First-principles data

Crystal, Space group, System, experiment, Method, Remark, Top optical phonon [cm-1]
Al1 Co7, "Fm-3m, cubic", -0.75% uniaxial deformation along [001], -, PBEsol, without LO-TO splitting, 389
Ge1 Pb1 Te4, "I422, tetragonal", "(001) biaxial strain, ε = -0.5%", -, PBEsol, without LO-TO splitting, 163
TiAs2O6F2, P-3m1, on the lattice of HfAs2O6F2, -, HSE06+D3, without LO-TO splitting, 1000
In1 O6 Ru1 Sr2, "Fm-3m, cubic", -, -, PBEsol, not the ground state; without LO-TO splitting, 818
layered perovskite Rb2MgF4, -, "+3% strain along [100], no Poisson relaxation", -, PBEsol, without LO-TO splitting, 424
Al1 H6 K2 Li1, "Fm-3m, cubic", "(001) biaxial strain, ε = -0.8%", -, r2SCAN, without LO-TO splitting, 1526
Ag2 Ba1 Mg1 Pd2, "P-3m1, trigonal", -, -, PET-OMAD-S (machine-learned potential), without LO-TO splitting, 205
ScN, P-6m2, -, "ScN (Fm-3m): highest zone-centre phonon = 340.7 cm⁻¹ (film, spectroscopic ellipsometry)", r2SCAN, without LO-TO splitting, 336